r²SCAN predicts that TlGaF4 in I-4m2 has a ΘD (elastic) of 172.8 K.

GGA-PBEsol gives InGa3N4 in P-4m2 a ΘD (elastic) of 531.2 K.

GGA-PBE gives B2 LuAu in Pm-3m a ΘD (elastic) of 196.2 K.

GGA-PBEsol predicts that Cd3Zn3S5Se in P3m1 has a ΘD (elastic) of 258.0 K.

WC predicts that MgZnO2 in Pmc2_1 has a ΘD (elastic) of 446.5 K.

revPBE predicts that β-cobalt has a ΘD (elastic) of 488.2 K. As measured, it has a Debye temperature of 410 K (cubic).

GGA-PBEsol gives PbLaAlO4 in I4mm a ΘD (elastic) of 394.6 K.

GGA-PBEsol predicts that cubic perovskite barium zirconate has a ΘD (elastic) of 533.8 K. When it is measured, the Debye temperature is 544 K (from elastic constants, ultrasonic pulse echo).

r²SCAN gives Ga3P2Sb in P3m1 a ΘD (elastic) of 362.9 K.

GGA-PBEsol gives ScInO3 in R-3 a ΘD (elastic) of 484.9 K.

PET-OMAD-S (machine-learned potential) predicts that In5P4As in Cm has a ΘD (elastic) of 277.8 K.

GGA-PBEsol gives CsLiTa2O6 in Fm-3m a ΘD (elastic) of 560.9 K.